Calculated properties

SevenNet-l3i5 (machine-learned potential) gives LaLu5N6 in C2/m an average volume per atom of 14 Å³/atom.
HSE06@PBE gives Cs2HI in P4/mbm a calculated Eg^dir of 3.928 eV.
HSE12s predicts that LaZn2SbAs in P4/nmm has an average volume per atom of 23 Å³/atom.
revTPSS gives Mg2Al in Cmcm a relative total energy (C2/c phase taken as zero) of 1.23 meV/atom.
GW (G0W0@PBEsol) gives InYAl2N4 in P3m1 a calculated energy band gap of 2.3 eV.
In the lab, unstrained AgGaS2 (I-42d) shows a volume of 21.15 Å³/atom (diffraction). HSE06 hybrid DFT predicts that chalcopyrite AgGaS2 in I-42d (-1.6% biaxial strain in the (110) plane) has an average volume per atom of 21 Å³/atom.
rVV10 predicts that C4H3BrN2 in P21/c (under 1 GPa) has an effective mass of electrons of 3.85 mₑ.
HSE12 gives Cu2Cr3NbS8 in R-3m a magnetic moment per atom of 0.6 μ_B/atom.
DD-r2SCANH predicts that CsPdO6Br in P312 (+2.25% biaxial strain in the (11-20) plane) has a calculated Eg^dir of 3.810 eV.
DFT (PBEsol) gives gamma-PbGe4O9 an effective mass of electrons of 1.30 mₑ.
PET-OMAD-S+D3(BJ) (machine-learned potential) predicts that C10H10F6ClN2P in C2/m ([100], [010] shear strain component = +3%) has a strain energy of -0.017 meV/atom and a σ_shear of 0.004 GPa.
OFR2 predicts that AgCuHgGeSe4 in Ama2 has a calculated energy band gap of 0.0 eV.